{"formula": "Ti2MnTe6", "case": "Cl incorporated on the Te sublattice (Cl(Te)) (next to 2 Mn and 1 Ti) in a sheet, substitution level 1/18", "xc": "HSE06 hybrid DFT", "remark": "doubtful", "workfunction [eV]": 5.17}
{"formula": "NbW4S10", "sg": "Cm", "case": "neutral S-site vacancy (V(S)) (site 6 of 10), relative to the pure elements, supercell of 30 atoms", "xc": "PET-OMAD-S (machine-learned potential)", "remark": "doubtful: it includes the strain energy of another functional's geometry", "energy of formation [eV]": 3.47}
{"formula": "MgRh2Si", "sg": "Fm-3m", "case": "neutral Rh-site vacancy (V(Rh)), relative to the pure elements, supercell of 32 atoms", "xc": "AM05", "remark": "doubtful: it includes the strain energy of another functional's geometry", "energy of formation [eV]": 1.51}
{"formula": "FePd6Al", "sg": "P4/mmm", "xc": "r2SCAN+rVV10", "density of states N(E) averaged over approximately EF ± 0.4 eV [states/eV per atom]": 0.687, "spin polarization around the Fermi energy [%]": -16.90, "largest on-site spin moment [Bohr magnetons]": 3.583}
{"formula": "MgLaNiAl", "sg": "Cmc21", "case": "(110) surface, 4.0 Å film", "xc": "r2SCAN meta-GGA", "density of states N(E) averaged over approximately EF ± 0.2 eV [states/eV per atom]": 0.831}
{"formula": "Cs2PbBr4(100) surface", "sg": "C2/m", "case": "6.2 Å thick layer", "xc": "DFT (PBEsol)", "E_vac − E_CBM [eV]": 1.99}
{"formula": "CoSn2", "sg": "I4/mcm", "case": "Rh incorporated on the Co sublattice (Rh(Co)), substitution level 1/8", "xc": "DFT (PBEsol)", "density of states N(E) averaged over approximately EF ± 0.4 eV [states/eV per atom]": 0.521}
{"formula": "Ga2Te5", "sg": "I4/m", "xc": "r2SCAN meta-GGA", "a [Å]": 8.146, "c lattice constant [Å]": 6.915, "lab value": "a = 7.913, c = 6.848 Å (X-ray diffraction)"}
{"formula": "Ba8Pt2Pd3", "sg": "C2/m", "case": "neutral Pt-on-Pd antisite (site 2 of 2), 26-atom cell", "xc": "DFT (PBEsol)", "density of states N(E) averaged over approximately EF ± 0.4 eV [states/eV per atom]": 0.523}
{"formula": "TiTa2Nb6", "sg": "C2/m", "case": "neutral Ta-site vacancy (V(Ta)), relative to the pure elements, supercell of 36 atoms", "xc": "PET-OMat-S (machine-learned potential)", "energy of formation [eV]": 2.61}
{"formula": "MoPt5Cu4", "sg": "P4/mmm", "case": "(101) surface, 8.2 Å film", "xc": "r2SCAN meta-GGA", "avg. NN distance rNN [Å]": 2.532, "z_max − z_min of the slab's atomic positions [Å]": 8.131, "minimum interatomic distance [Å]": 2.395}
{"formula": "Si4CGe3", "sg": "P-4m2", "xc": "optPBE-vdW", "density of states N(E) averaged over approximately EF ± 0.4 eV [states/eV per atom]": 0.082}
{"formula": "V6Fe7(10-11) surface", "sg": "R-3m", "case": "11.8 Å thick layer", "xc": "r2SCAN meta-GGA", "remark": "doubtful", "theoretical electronic band gap [eV]": 0.00}
{"formula": "Nb3Te", "sg": "Pm-3n", "case": "Br substituting for Te, 1 in 16", "xc": "r2SCAN meta-GGA", "a [Å]": 5.268, "⟨dNN⟩ (dopant site, 12-fold coordination) [Å]": 2.955, "volume change per atom [%]": 0.050}
{"formula": "RbTiSe2", "case": "(001)-oriented film, film thickness ~8 Å, plane indexed on the ordered lattice", "xc": "HSE06 hybrid DFT", "magnetic moment per atom [μB/atom]": 0.25}
{"formula": "BaV2P2", "sg": "I4/mmm", "case": "S incorporated on the P sublattice (S(P)), substitution level 1/10", "xc": "r2SCAN meta-GGA", "a [Å]": 3.795, "c lattice constant [Å]": 13.62, "⟨dNN⟩ (dopant site, 4-fold coordination) [Å]": 2.388, "volume change per atom [%]": -0.673}
{"formula": "Mn2VCo4Ga", "sg": "Amm2", "xc": "r2SCAN meta-GGA", "remark": "doubtful", "enthalpy of formation [eV per atom]": -0.28}
{"formula": "Ca3La4", "sg": "I4/mmm", "xc": "MACE-MPA-0 (machine-learned potential)", "remark": "without LO-TO splitting", "highest optical phonon frequency at Γ [1/cm]": 144}
{"formula": "CaCu3Si4O12", "sg": "Im-3", "xc": "DFT (PBEsol)", "enthalpy of formation [eV per atom]": -2.09}
{"formula": "RhPt2Sn4(10-11) surface", "sg": "R-3m", "case": "10.9 Å thick layer", "xc": "DFT (PBEsol)", "workfunction [eV]": 4.33}
{"formula": "C16 Al2Cu", "case": "vanadium incorporated on the Cu sublattice, dopant: V, 25%", "xc": "DFT (PBEsol)", "density of states N(E) averaged over approximately EF ± 0.4 eV [states/eV per atom]": 0.519}
{"formula": "In4Ga3P6As", "sg": "Imm2", "case": "Sn substituting for P (site 6 of 6), 1 in 12", "xc": "HSE06 hybrid DFT", "remark": "doubtful: it includes the strain energy of another functional's geometry", "ΔE_sub [eV]": 1.93}
{"formula": "PbSnSSe", "sg": "P2_1/m", "xc": "HSE06 hybrid DFT", "a [Å]": 7.431, "lattice parameter b [Å]": 4.249, "c lattice constant [Å]": 7.512, "ρ [g/cm3]": 6.540, "avg. NN distance rNN [Å]": 2.761, "lattice parameter β (conventional cell) [deg]": 110.7}
{"formula": "Mg2ZrO4", "sg": "Fd-3m", "case": "neutral Mg on the Zr site (Mg(Zr)), 28-atom supercell", "xc": "r2SCAN meta-GGA", "mean outward NN displacement Δr around the defect [Å]": 0.037, "greatest distance moved by any host atom [Å]": 0.048}